Calculated properties

Cr2O3 in R-3c; HSE06 hybrid DFT; calculated E_g^dir 4.56 eV; vs experiment: Cr2O3 (corundum, R-3c): smallest direct gap 3.2 eV (film, 300 K, UV-Vis-IR absorption)